rev-vdW-DF2 gives SnO (P63mc) a cell volume per atom of 20.7 A^3/atom. In experiments on SnO (P4/nmm), the volume is 17.46 Å³/atom (diffraction). HSE12 gives AgAlSiSe4 (I-4) a cell volume per atom of 24.8 A^3/atom. r2SCAN+D3(BJ)-ATM gives SrMgO2 (P4/mmm) an E_f of -2.63 eV/atom. LAK predicts that Sr2IrGe (R3m) (on the lattice of Sr2NiGe) has a near-Fermi-level density of states (DOS, window half-width ≈ 0.2 eV) of 0.770 states/eV per atom and an average v_F of 4.314 10⁵ m/s. r2SCAN+SOC predicts that Sn2Ge7Si3 (P3m1) (strained +1.5% in shear between [1-100] and [11-20]) has a calculated band gap E_g of 0.00 eV. r2SCAN predicts that Ti4IrZn (P4/mmm) has an E_f of -0.49 eV/atom. r2SCAN gives D022 VPt3 (I4/mmm) (remark: without LO-TO splitting) a highest Γ-point phonon frequency of 193 cm⁻¹. LDA predicts that NiAu3In2 (P-3m1) has an E_f of -0.03 eV/atom. HSEsol predicts that ZrTaSi2Te2 (Imma) has a near-Fermi-level density of states (DOS, window half-width ≈ 0.4 eV) of 0.256 states/eV per atom. PET-OMAD-S+D3(BJ) (machine-learned potential) predicts that ZrSnPtS6 (P3m1) (strained +0.75% in shear between [1-100] and [0001]) (remark: doubtful: it relaxed to a cell whose proportions differ from the given one's by over 8%) has a lowest Γ-point phonon frequency excluding acoustic modes (imaginary reported as negative) of 37.91 cm⁻¹. SevenNet-l3i5 (machine-learned potential) predicts that HfV2C2 (Immm) has a lowest Γ-point phonon frequency excluding acoustic modes (imaginary reported as negative) of 110.3 cm⁻¹. r2SCAN gives ordered PbSnSeTe0.5S0.5 (Cm) (remark: doubtful) a directional harmonic mean hole mass ⟨1/m_h*⟩⁻¹ of 0.114 m_0. PET-OMat-S (machine-learned potential) gives Ni2B (I4/mcm) (pressurized to 8 GPa) (remark: without LO-TO splitting) a highest Γ-point phonon frequency of 514 cm⁻¹. vdW-DF2 predicts that PbHOBr (P63mc) has a cell volume per atom of 22.4 A^3/atom. LDA predicts that SrAu2Sn2 (P21/m) has a near-Fermi-level density of states (DOS, window half-width ≈ 0.2 eV) of 0.444 states/eV per atom. LDA predicts that SnI2 (P3m1) has a lowest Γ-point phonon frequency excluding acoustic modes (imaginary reported as negative) of 16.10 cm⁻¹.